{"compound": "Mg₃SnO₄", "space_group": "Cmmm", "method": "PBE+D3(BJ)", "remark": "without LO-TO splitting", "highest-frequency Γ mode without LO–TO splitting [1/cm]": 550}
{"compound": "MgSnO₃", "space_group": "R-3", "system": "R-3 ordering, 38% unlike pairs", "method": "r2SCAN meta-GGA", "remark": "doubtful: it includes the strain energy of another functional's geometry", "energy measured from that of the R-3 ordering with an unlike-pair fraction of 25% [meV/atom]": 63.21}
{"compound": "Li₃CuO₃", "space_group": "P4₂/mnm", "system": "(001) in-plane biaxial strain of -3%", "method": "DFT (PBE)", "cell parameter a [Å]": 8.508, "cell length c [Å]": 3.716, "density ρ [g/cc]": 3.268, "nearest-neighbor distance averaged over all atoms [Å]": 1.868, "distance from copper to the closest atom in its first coordination shell [Å]": 1.834, "d_max from Cu to its first coordination shell [Å]": 1.878, "measured": "unstrained Li3CuO3 (Li3AuO3 type, P42/mnm): a = 8.71, c = 3.58 Å (powder, X-ray diffraction), density = 3.17 g/cm³ (powder)"}
{"compound": "SnSi₃CGe₃", "space_group": "Pm", "system": "+3% (001) biaxial strain, out-of-plane dimension fixed", "method": "r2SCAN meta-GGA", "nearest-neighbor distance averaged over all atoms [Å]": 2.240, "distance from tin to the closest atom in its first coordination shell [Å]": 2.280, "d_max from Sn to its first coordination shell [Å]": 2.280}
{"compound": "Li₁₂Mn₄SO₁₁", "space_group": "Amm2", "method": "B3LYP", "remark": "not the ground state", "magnetization M [μ_B/atom]": 0.57}
{"compound": "MoCoSi", "space_group": "F-43m", "method": "PET-OMat-S (machine-learned potential)", "volume [Å³/atom]": 14.2}
{"compound": "Nb₆PtAu", "space_group": "Pm-3", "method": "DFT (PBEsol)", "density of states within about 0.2 eV of the Fermi energy [states/eV per atom]": 1.188}
{"compound": "SnC₃O₈", "space_group": "C2", "method": "r2SCAN+rVV10", "remark": "doubtful: it includes the strain energy of another functional's geometry", "enthalpy of formation [eV per atom]": -1.15}
{"compound": "AuNi₂Sn", "space_group": "Ama2", "method": "DFT (PBE)", "volume [Å³/atom]": 15.5}
{"compound": "Ga₂AlN₃", "space_group": "Imm2", "system": "[010] axis strained by +2%, remaining dimensions unchanged", "method": "HSE06@PBE", "computed minimum vertical band gap [eV]": 3.582, "measured": "Ga2AlN3 (alloy, P63mc): band gap = 4.09 eV (film, photoluminescence peak)"}
{"compound": "ordered Sn₀.₅Ge₀.₅S", "space_group": "Pmn2₁", "system": "shear strain of +5.4% between the [001] and [100] directions", "method": "rev-vdW-DF2", "harmonic average of the effective mass of holes over crystal directions [mₑ]": 0.326, "energy relative to the unstrained structure [meV/atom]": 8.485, "τ_shear [GPa]": 2.199}
{"compound": "In₃Au", "space_group": "Fm-3m", "system": "constrained to the In₃Ga lattice", "method": "DFT-LDA", "remark": "doubtful", "mean Fermi velocity ⟨v_F⟩ [10⁵ m/s]": 11.14}
{"compound": "Zr2Sn3S5Se5", "space_group": "P3m1", "method": "RPBE", "harmonic average of the effective mass of holes over crystal directions [mₑ]": 0.348}
{"compound": "La2PtO4", "space_group": "I4/mmm", "system": "at 2 GPa", "method": "PET-OMat-S (machine-learned potential)", "volume [Å³/atom]": 15.0}
{"compound": "RuWCN", "space_group": "Pmn2₁", "method": "r2SCAN meta-GGA", "density of states within about 0.2 eV of the Fermi energy [states/eV per atom]": 0.386}
{"compound": "C", "system": "isolated sheet, uniaxial strain of +2.4% in the sheet plane, transverse to the shortest primitive vector", "method": "SCC-DFTB+LJ (tight binding)", "remark": "without LO-TO splitting", "highest-frequency Γ mode without LO–TO splitting [1/cm]": 1740}
{"compound": "WS₂", "space_group": "P6₃/mmc", "system": "(0001) in-plane biaxial strain of +2.4%", "method": "DFT-LDA", "electron effective mass [mₑ]": 0.42}
{"compound": "Fe₂Pd₃", "space_group": "I4/mmm", "method": "DFT (PBEsol)", "computed band gap [eV]": 0.00}
{"compound": "YSc₆AlN₈", "space_group": "Pmm2", "method": "MACE-MPA-0 (machine-learned potential)", "enthalpy of formation [eV per atom]": -1.76}
{"compound": "ordered Sn₀.₅Ge₀.₅O₂", "space_group": "Cmmm", "system": "[001] axis strained by +3%, remaining dimensions unchanged", "method": "DFT (PBE)", "remark": "without LO-TO splitting", "highest-frequency Γ mode without LO–TO splitting [1/cm]": 702}
{"compound": "TaNb3Se8", "space_group": "P2/m", "system": "+1.5% biaxial strain in the (100) plane", "method": "r2SCAN meta-GGA", "volume [Å³/atom]": 22.8}
{"compound": "NaAgSe", "space_group": "P4/nmm", "method": "DFT (PBE)", "c33 [GPa]": 58.49, "c44 [GPa]": 16.45, "Hill-averaged Poisson ratio": 0.303, "polycrystalline P-wave velocity [km s⁻¹]": 3.364, "v_t (polycrystal) [km s⁻¹]": 1.788, "θ_D from the mean sound velocity [K]": 210.4}
{"compound": "AlFe₃O₆", "space_group": "R3", "method": "DFT (PBE)", "magnetization M [μ_B/atom]": 0.50}
{"compound": "YFe₅Al₇", "space_group": "Imm2", "method": "DFT (PBE)", "cell parameter a [Å]": 5.014, "b [Å]": 8.656, "cell length c [Å]": 8.646}
{"compound": "TlBr", "system": "isolated sheet, +3.2% equibiaxial in-plane strain", "method": "HSE06@PBE", "EA [eV]": 2.39}
{"compound": "ordered Sn₀.₅Si₀.₂₅Ge₀.₂₅O₂", "space_group": "Pmmm", "system": "(001) in-plane biaxial strain of -1%", "method": "DFT (PBEsol)", "cell parameter a [Å]": 2.976, "b [Å]": 6.350, "cell length c [Å]": 6.560, "density ρ [g/cc]": 6.243, "nearest-neighbor distance averaged over all atoms [Å]": 1.895, "distance from tin to the closest atom in its first coordination shell [Å]": 1.977}
{"compound": "BaPTe₃", "space_group": "P2₁/c", "method": "DFT (PBEsol)", "enthalpy of formation [eV per atom]": -0.70}
{"compound": "4H-Ag", "space_group": "P6₃/mmc", "method": "WC", "θ_D from the mean sound velocity [K]": 224.7, "measured": "Ag (phase not stated): Debye temperature = 225 K (limit as T approaches 0 K)"}
{"compound": "Na₃AuO", "space_group": "Pm-3m", "method": "PW91", "Hill-averaged Poisson ratio": 0.237, "polycrystalline P-wave velocity [km s⁻¹]": 3.524, "v_t (polycrystal) [km s⁻¹]": 2.070, "θ_D from the mean sound velocity [K]": 253.1}
{"compound": "Ag₂CuSn", "space_group": "Pmm2", "method": "RPBE", "volume [Å³/atom]": 18.9}
{"compound": "AgAl₃", "space_group": "Cmmm", "system": "uniaxial [010] strain of +1.6%", "method": "r2SCAN meta-GGA", "computed band gap [eV]": 0.00}
{"compound": "Li₂HfO₃", "space_group": "C2/m", "system": "+3% (001) biaxial strain, out-of-plane dimension fixed", "method": "HSE06@PBE", "computed band gap [eV]": 5.92}